DFT results

r2SCAN meta-GGA gives SrZn$_2$Cl$_2$F$_4$ (Cm, #8) a mass density of 3.920 g/cm³, an average nearest-neighbor distance of 2.112 Å, an a of 9.949 Å, a unit cell dimension b of 4.587 Å, a lattice constant c of 7.328 Å and a β (conventional cell) of 112.3 deg.
r2SCAN meta-GGA gives Mo$_3$AsP$_2$ (P-62c, #190) a mass density of 7.836 g/cm³, an average nearest-neighbor distance of 2.469 Å, an a of 5.676 Å, a lattice constant c of 6.452 Å, a mean separation ⟨d⟩ between phosphorus and its 6 closest neighbors of 2.478 Å and a mean separation ⟨d⟩ between arsenic and its 6 closest neighbors of 2.504 Å.
r2SCAN meta-GGA gives Ga3Al3Sb5As (P3m1) a mass density of 4.807 g/cm³, an average nearest-neighbor distance of 2.608 Å, an a of 4.280 Å, a lattice constant c of 21.20 Å and an avg. NN distance at the Sb site (4 neighbors) of 2.648 Å.
r2SCAN meta-GGA gives Y$_3$Fe$_2$Zn (P4/mmm, #123) a mass density of 5.646 g/cm³, an average nearest-neighbor distance of 2.970 Å, an a of 3.599 Å, a lattice constant c of 10.08 Å and an avg. NN distance at the Fe site (8 neighbors) of 2.983 Å.
HSE06 hybrid DFT predicts that cubic Cs$_2$NaAlF$_6$ (+1% biaxial strain in the (001) plane) has a mass density of 4.353 g/cm³, an average nearest-neighbor distance of 2.146 Å, a d$_{min}$(Al–first shell) of 1.837 Å, a longest center-to-vertex distance in the Al coordination polyhedron of 1.839 Å and a strain perpendicular to the (001) plane of -1.364 %.
r2SCAN meta-GGA gives In$_4$BSb$_5$ (R3m, #160) a mass density of 5.618 g/cm³, an average nearest-neighbor distance of 2.672 Å, an a of 4.472 Å, a lattice constant c of 55.24 Å and an avg. NN distance at the In site (4 neighbors) of 2.796 Å.
r2SCAN meta-GGA predicts that Be$_3$ZnSeTe$_3$ (Pm, #6) has a mass density of 5.067 g/cm³, an average nearest-neighbor distance of 2.383 Å, an a of 6.934 Å, a unit cell dimension b of 3.999 Å, a lattice constant c of 6.948 Å and a β (conventional cell) of 109.5 deg.
r2SCAN meta-GGA predicts that NbWAl (I4mm, #107) has a mass density of 10.19 g/cm³, an average nearest-neighbor distance of 2.761 Å, an a of 3.365 Å, a lattice constant c of 8.740 Å and an avg. NN distance at the Nb site (14 neighbors) of 2.973 Å.
r2SCAN meta-GGA gives LuCuSn (P6$_3$mc, #186) a mass density of 9.691 g/cm³, an average nearest-neighbor distance of 2.727 Å, an a of 4.458 Å, a lattice constant c of 7.114 Å and an avg. NN distance at the Sn site (10 neighbors) of 2.964 Å. When it is measured, a = 4.464, c = 7.09 Å (powder and single-crystal XRD).
r2SCAN meta-GGA gives PtCu$_3$ (P6$_3$/mmc, #194) a mass density of 12.77 g/cm³, an average nearest-neighbor distance of 2.576 Å, an a of 5.223 Å, a lattice constant c of 4.245 Å and a smallest separation between any platinum atom and another atom of 2.612 Å.
r2SCAN meta-GGA gives Cu2Ga2Sn (P-3m1) a mass density of 7.348 g/cm³, an average nearest-neighbor distance of 2.525 Å, an a of 4.144 Å, a lattice constant c of 5.853 Å and an avg. NN distance at the Cu site (7 neighbors) of 2.600 Å.
r2SCAN meta-GGA predicts that Sr$_5$CdO$_6$ (C2/m, #12) has a mass density of 5.449 g/cm³, an average nearest-neighbor distance of 2.514 Å, an a of 6.229 Å, a unit cell dimension b of 10.79 Å, a lattice constant c of 6.217 Å and a β (conventional cell) of 109.5 deg.